First-principles data

## zincblende cadmium telluride (F-43m, #216), +3% strain along [001], no Poisson relaxation
DFT-PBE results
computed smallest direct gap: 0.455 eV
lab value: unstrained CdTe (F-43m): band gap 1.45 eV (bulk)

## wurtzite AlN (P63mc), +3% uniaxial strain along [1-100]
GW (G0W0 from PBEsol) results
computed smallest direct gap: 5.691 eV
lab value: unstrained AlN (adamantine, P63mc): band gap 6.2 eV (300 K)

## rutile tin dioxide (P42/mnm, #136), (001) in-plane biaxial strain of -0.5%
HSE03 results
computed smallest direct gap: 2.543 eV
lab value: unstrained SnO2 (P42/mnm): band gap 3.6 eV (300 K, optical)

## 2H-SiC (P63mc)
PBE+D3 results
computed smallest direct gap: 4.035 eV
lab value: SiC (cubic, F-43m): smallest direct gap 6.0 eV (300 K)

## trigonal InAl2N3 (P3m1, #156), (0001) in-plane biaxial strain of -1.5%
DFT-HSE06 results
computed smallest direct gap: 2.274 eV

## T2-MgAl2C2
HSE06@PBE results
computed smallest direct gap: 3.924 eV

## wurtzite zinc sulfide (P63mc, #186)
DFT-PBEsol results
computed smallest direct gap: 2.155 eV
lab value: band gap 3.91 eV (2H, 2 K, gap at Gamma)

## tetragonal GaB2N2P (I-4m2, #119), (001) in-plane biaxial strain of +1.2%
HSE03 results
computed smallest direct gap: 1.677 eV

## rock-salt BaS (Fm-3m), at 4 GPa
GW (G0W0 from PBEsol) results
computed smallest direct gap: 3.257 eV
lab value: BaS (NaCl type, Fm-3m) at ambient pressure: smallest direct gap 3.94 eV (single crystal, 2 K, direct gap at X point)

## tetragonal Ga2AlP2Sb (I-4m2, #119)
revTPSS results
computed smallest direct gap: 0.589 eV

## half-Heusler TiNiGe (F-43m, #216)
DFT (LDA) results
computed smallest direct gap: 1.352 eV

## α-cristobalite SiO2 (P41212), at 6 GPa
HSE06@PBE results
computed smallest direct gap: 7.821 eV
lab value: SiO2 (P42/mnm) at ambient pressure: optical gap 8.75 eV (single crystal, 290 K, optical absorption threshold)